Crystal	Space group	Case	Method	Computed energy band gap [eV]	lab value
trigonal Cu$_3$CdZn$_2$Te$_6$	P3m1	-	hybrid DFT (HSE06)	0.00	-
cubic Ba$_4$O$_3$	P-43m	+1.2% (111) biaxial strain	mBEEF	0.46	-
rhombohedral Ca$_2$ScIO$_6$	R3	-	BLYP	2.87	-
trigonal MgZn$_2$O$_3$	P3m1	at a pressure of 10 GPa	hybrid DFT (HSE06)	3.14	MgZn2O3 (alloy, P63mc): band gap 3.99 eV (film, optical transmission)
tetragonal NaCdPSe$_4$	I-4	-	DFT (r2SCAN)	2.37	-
tetragonal MgCdPt$_2$In$_2$	P-4m2	-2% (001) biaxial strain	HSEsol	0.00	-
SrCaTi2N4	P4mm	-	hybrid DFT (HSE06)	1.97	-
ilmenite-type CaSnO$_3$	-	-	vdW-DF-cx	3.21	band gap 4.4 eV (powder, optical absorption)
rhombohedral SnGeSTe	R3m	+0.8% (0001) biaxial strain	vdW-DF-C09	0.20	-
orthorhombic ordered Sn$_{0.125}$Si$_{0.875}$	Pmm2	at a pressure of 0.5 GPa	hybrid DFT (HSE06)	0.83	-
Cu2TlBSe4	I-4	-	SOGGA11-X	2.60	-
rhombohedral Li$_4$SrAs$_2$	R-3m	same cell size and shape as Li$_4$SrP$_2$	hybrid DFT (HSE06)	1.38	-
FeO2	P42nm	-	hybrid DFT (HSE06)	1.27	-
B19 WIr	Pmma	under biaxial strain of +1.5% in the (100) plane, other dimensions fixed	DFT-PBEsol	0.00	-
Mg4SSe3	Amm2	-	hybrid DFT (HSE06)	3.64	-
trigonal BaLaCu$_2$Ge$_2$	P-3m1	-	HSE12+SOC	0.00	-